- MgAs$_2$O$_6$ (space group P-31m): MS-PBEl calculated E$_g$ 3.36 eV
- AgHg2BS4 (space group I-4): DFT (PBEsol) calculated E$_g$ 0.32 eV
- monoclinic CdZn3SSeTe2 (space group Cm): vdW-DF2 calculated E$_g$ 0.22 eV
- ordered In$_{0.5}$Ga$_{0.5}$Se (space group R3m): sX-LDA calculated E$_g$ 0.00 eV
- PbCuRh$_2$ (space group Fm-3m): HSE06 hybrid DFT calculated E$_g$ 0.00 eV
- Hg5Se2Te3 (space group R3m), -0.75% uniaxial strain along [1-100]: HSE06 hybrid DFT calculated E$_g$ 0.00 eV
- TaZr$_3$C (space group Pm-3m): HSE06 hybrid DFT calculated E$_g$ 0.00 eV
- TiNb$_3$Ta$_2$C$_6$ (space group P3m1): HSE06 hybrid DFT calculated E$_g$ 0.00 eV
- Hf$_4$S$_3$Se$_2$Te$_3$ (space group P3m1): HSE06 hybrid DFT calculated E$_g$ 0.00 eV
- AlNi$_5$ (space group Cmmm): HSE06 hybrid DFT calculated E$_g$ 0.00 eV
- ZnAuCsTe$_2$ (space group Cmme): DSH calculated E$_g$ 2.84 eV
- Cd$_2$MgS$_2$Se (space group Imm2), under 3 GPa pressure: HSE06 hybrid DFT calculated E$_g$ 2.54 eV
- Bi2O2Te (space group I4/mmm), -0.8% biaxial strain in the (110) plane: HSE06 hybrid DFT calculated E$_g$ 0.33 eV
- Lu2Zn2AsSbO2 (space group P4mm): DFT-LDA calculated E$_g$ 0.31 eV
- SrSbBiO$_6$ (space group P312): PBEsol+D4 calculated E$_g$ 1.80 eV
- orthorhombic Pb3CdTeSSe2 (space group Amm2): r2SCAN+rVV10+SOC calculated E$_g$ 0.00 eV
- YGe$_2$ (space group Fddd): HSE06 hybrid DFT calculated E$_g$ 0.00 eV; vs expt.: YGe2 (Cc (tetragonal), I41/amd): band gap 0 eV (a metal, no gap)
- ZnBaAsF (space group P4/nmm), fixed SrZnAsF cell: r2SCAN+rVV10 calculated E$_g$ 0.53 eV
- Al2Te3 (space group Imm2): r2SCAN meta-GGA calculated E$_g$ 1.42 eV; vs expt.: Al2Te3 (hexagonal, P63mc): band gap 2.3 eV
- chalcopyrite AgGaS2 (space group I-42d): HSE06 hybrid DFT calculated E$_g$ 2.27 eV; vs expt.: band gap 2.68 eV (chalcopyrite)
- Al$_2$ZnTe$_4$ (space group P-42m): GW (G₀W₀@HSE06) calculated E$_g$ 2.62 eV
- YAgSeS (space group Cm): MVS calculated E$_g$ 2.45 eV
- VMoCr2N4 (space group P3m1), +2.4% biaxial strain in the (0001) plane, other dimensions held: HSE06 hybrid DFT calculated E$_g$ 0.00 eV
- Pb$_5$SnPt$_6$ (space group R32): OFR2 calculated E$_g$ 0.00 eV
- C4O6 (space group P21/c), at 4 GPa: SOGGA calculated E$_g$ 3.75 eV
- RbGe$_2$N$_2$I$_3$ (space group Pmmn): HSE06 hybrid DFT calculated E$_g$ 0.00 eV
- Sn$_3$Ge$_8$Pb (space group P3m1), -0.75% (11-20) biaxial strain: DFT (PBEsol) calculated E$_g$ 0.00 eV
- SrCs$_2$F$_4$ (space group I4/mmm): HISS+SOC calculated E$_g$ 8.61 eV
- InAlPAs (space group P3m1), at 3 GPa: DD-r2SCANH calculated E$_g$ 2.27 eV
- ordered Mg$_{0.4}$Zn$_{0.6}$S (space group R3m): TM calculated E$_g$ 2.51 eV
- EuCsS$_2$ (space group P6$_3$/mmc): HSE06 hybrid DFT (remark: doubtful) calculated E$_g$ 1.18 eV
- Bi2OS2 (space group P4/nmm), +6.75% shear strain between [001] and [100]: HSE12+SOC calculated E$_g$ 0.71 eV; vs expt.: Bi2OS2 (P4/nmm): optical gap 0.99 eV (from a Tauc plot that assumes a direct transition, at an unstated temperature, by diffuse reflectance, on a powder)